Computed values

We ran r²SCAN+rVV10 on trigonal ReCl<sub>6</sub> (P-31m) (-1% biaxial strain in the (0001) plane) and found that its net moment is 0.14 μB/atom. When hexagonal IrNi<sub>5</sub> (P-62m) (+1.5% biaxial strain in the (0001) plane, other dimensions held) is calculated with rMS-RPBEl, the net moment is 0.72 μB/atom. We ran GGA-PBEsol on rhombohedral LiOsBi<sub>2</sub>O<sub>6</sub> (R3) (remark: doubtful: the smearing may have much effect on the result) and found that its net moment is 0.29 μB/atom. When β-MnO<sub>2</sub> (P4<sub>2</sub>/mnm) (+0.75% biaxial strain in the (001) plane) is calculated with HISS, the net moment is 0.00 μB/atom. When cubic Fe<sub>4</sub>PtPd (F-43m) (+2% uniaxial strain along [001], other dimensions held) is calculated with GGA-PBEsol, the net moment is 1.68 μB/atom. When orthorhombic Ta<sub>2</sub>Mn<sub>3</sub>Al (Cmmm) (+2.4% biaxial strain in the (001) plane, other dimensions held) is calculated with r²SCAN, the net moment is 0.70 μB/atom. When CrAsSe (Pca21) (spins up-up-down-down) is calculated with GGA-PBEsol, the net moment is 0.00 μB/atom. When CoPt (P-3m1) (+1% biaxial strain in the (0001) plane, other dimensions held) is calculated with DFT-LDA, the net moment is 1.04 μB/atom. As measured, unstrained CoPt (P4/mmm) has a saturation moment per atom of 1.2 μB (magnetization). We ran r²SCAN on orthorhombic VNi<sub>3</sub>Se<sub>4</sub> (Imm2) and found that its net moment is 0.10 μB/atom. When trigonal KRhAu<sub>3</sub>C<sub>6</sub>N<sub>6</sub> (P312) is calculated with vdW-DF2, the net moment is 0.06 μB/atom. When Fe2TeS6 (P42/mnm) (at 15 GPa) is calculated with r²SCAN, the net moment is 0.36 μB/atom. When rhombohedral NiCo<sub>4</sub>Ge<sub>2</sub> (R-3m) (+0.75% biaxial strain in the (0001) plane) is calculated with BEEF-vdW, the net moment is 0.30 μB/atom.